Simulation summary

Task: estimate the DFT (PBE) result for Sb (Pm-3m).
Answer: volume per atom 29.9 Å^3/atom
Experimentally, it has a volume of 31.55 Å³/atom (diffraction).